{"formula": "rhombohedral NiSnSb(0001) slab", "sg": "R-3m, rhombohedral", "case": "thickness t = 14.1 Å", "xc": "DFT-PBEsol", "calculated energy band gap [eV]": 0.00}
{"formula": "Ga4AlP2As3", "sg": "Imm2", "case": "neutral P-on-Ga antisite (site 4 of 4), 50-atom cell", "xc": "M06-SX", "calculated highest occupied to lowest unoccupied eigenvalue gap [eV]": 0.944}
{"formula": "A15 elemental chromium(001) slab", "case": "thickness t = 10.7 Å", "observed": "Cr (phase not stated): work function 4.5 eV (thermionic)", "xc": "DFT-r2SCAN", "vacuum work function [eV]": 4.90}
{"formula": "monoclinic Na2AcYSe4", "sg": "P2/m, monoclinic", "case": "neutral Se vacancy (V_{Se}) (next to 2 Ac, 3 Na and 1 Y), 32 atoms/cell", "xc": "DFT-HSE06", "calculated largest eigenvalue gap in the neighborhood of the Fermi level [eV]": 1.993, "calculated highest occupied to lowest unoccupied eigenvalue gap [eV]": 0.563, "net magnetic moment of the simulation cell (spin only) [μ_B]": 0.000, "largest on-site spin moment [μ_B]": 0.102}
{"formula": "hexagonal InVSe2(11-20) slab", "sg": "P-6m2, hexagonal", "case": "thickness t = 8.2 Å", "xc": "HISS", "calculated energy band gap [eV]": 0.00}
{"formula": "tetragonal CdSn4Se5", "sg": "I4, tetragonal", "case": "neutral Se vacancy (V_{Se}) (next to 1 Cd and 5 Sn), pure-element reservoirs, 30-atom supercell", "xc": "DFT-PBEsol", "defect formation energy [eV]": 1.77}
{"formula": "trigonal Mg7Pd2Ag", "sg": "P3m1, trigonal", "xc": "MACE-MPA-0 (machine-learned potential)", "softest optical mode frequency at q = 0 (negative if unstable) [cm⁻¹]": 52.58}
{"formula": "Ga5AlAs3Sb3", "sg": "P3m1", "case": "neutral As-on-Ga antisite (site 3 of 5), 48-atom cell", "xc": "DFT-r2SCAN", "mean radial displacement of the defect's first coordination shell (positive outward) [Å]": 0.095, "largest atomic shift in the host crystal [Å]": 0.128}
{"formula": "BaPdSnSi2", "sg": "I4mm", "case": "neutral Si-on-Sn antisite, 25-atom cell, from the pure elements", "xc": "TM", "remark": "doubtful: it includes the strain energy of another functional's geometry", "defect formation energy [eV]": 0.14}
{"formula": "cubic Rb2LiAlH6(110) slab", "sg": "Fm-3m, cubic", "case": "thickness t = 8.4 Å", "xc": "DFT-PBEsol", "specific surface energy [J/m²]": 0.41}
{"formula": "InNbO4", "sg": "P2/c", "observed": "a = 4.836, b = 5.771, c = 5.144 Å (powder X-ray diffraction, on the paper's own axes)", "xc": "DFT-r2SCAN", "a [Å]": 4.862, "unit-cell parameter b [Å]": 5.804, "lattice constant c [Å]": 5.158, "mass density [g/cm^3]": 6.201, "average distance from each atom to its closest neighbor [Å]": 1.956, "conventional-cell β [degrees]": 91.03}
{"formula": "YHOSe", "sg": "P21/m", "case": "(110) surface, 12.5 Å film", "xc": "HISS", "E_vac − E_VBM [eV]": 4.48}